Simulation summary

Calculations on orthorhombic SnO₂ (tin dioxide) (space group Pbca) (+0.5% biaxial strain in the (001) plane) with rigid-ion Morse (force field) yield a cell volume per atom of 11.5 A^3/atom. When unstrained SnO2 (P42/mnm) is measured, the volume is 11.92 Å³/atom (diffraction).
With hybrid DFT (HSE06), we obtain for rhombohedral Zr₂CO (space group R3̄m) (-1% uniaxial strain along [0001]) a DOS near E_F (about ±0.2 eV) of 0.230 states/eV per atom, an average electron speed at the Fermi level of 7.659 10⁵ m/s, a strain energy per atom of 1.227 meV/atom and a longitudinal stress in uniaxial tension (+) or compression (−) of -2.965 GPa.